Compound	Symmetry	System	Theory	Remark	Result	experiment
spinel Co₂SiO₄	-	+3% biaxial strain in the (001) plane, other dimensions held	SevenNet-l3i5 (machine-learned potential)	-	strain energy per atom 18.23 meV/atom; ⟨σ∥⟩ (tension positive) 9.112 GPa	-
NiAu7	Fm-3m	-	PET-OMat-S (machine-learned potential)	-	G_VRH 14.70 GPa; Hill-averaged Young's modulus 42.62 GPa; elastic stiffness coefficient c11 150.3 GPa; elastic stiffness coefficient c12 136.9 GPa; elastic stiffness coefficient c44 24.70 GPa; isotropic Poisson ratio (VRH) 0.450	-
Mo₃SnSe₂Te₆	Cm	-	LDA	doubtful: it includes the strain energy of another functional's geometry	E_form -0.18 eV per atom	-
NiVSi	F-43m	-	PBE	-	density of states within about 0.2 eV of the Fermi energy 1.307 states/eV per atom; mean Fermi velocity ⟨vF⟩ 1.435 10⁵ m/s; near-EF spin polarization 79.73 %; largest on-site spin moment 0.710 μB	-
rock salt ZrC	-	-	rev-vdW-DF2	-	density of states within about 0.2 eV of the Fermi energy 0.153 states/eV per atom; mean Fermi velocity ⟨vF⟩ 5.587 10⁵ m/s	-
fluorite-type CrH₂	-	-	LDA	not the ground state; doubtful	aggregate compressional wave velocity VP 8.179 km s⁻¹; shear sound speed (polycrystalline) 4.434 km s⁻¹; Debye temperature ΘD from the average sound velocity 840.9 K	-
ordered Sr₀.₅Ca₀.₅HfO₃	P4/mmm	-	MACE-MPA-0 (machine-learned potential)	-	elastic stiffness coefficient c44 66.03 GPa; isotropic Poisson ratio (VRH) 0.274; aggregate compressional wave velocity VP 6.444 km s⁻¹; shear sound speed (polycrystalline) 3.596 km s⁻¹; Debye temperature ΘD from the average sound velocity 494.6 K	-
VNb₂Mo₃S₁₂	-	isolated sheet, +3% biaxial strain in its plane	GFN1-xTB (tight binding)	-	density of states within about 0.2 eV of the Fermi energy 0.926 states/eV per atom; strain energy per atom 14.64 meV/atom; mean normal membrane stress (tension positive) 2.325 N/m	-
CuSe	Fm-3m	-	SevenNet-l3i5 (machine-learned potential)	-	cell volume per atom 16.8 Å3/atom	CuSe (P63/mmc): volume 19.31 Å³/atom (diffraction)
SnZrSr₂O₆	I4/m	-	HSE06@PBE	-	theoretical Eg 6.04 eV	-
GaInNAs	R3m	-	PET-OMat-S (machine-learned potential)	-	E_form 0.00 eV per atom	-
Sr3Ru2SnO9	Cmmm	+1.5% biaxial strain in the (001) plane, other dimensions held	PBE	-	total magnetic moment per atom 0.28 Bohr magnetons per atom	-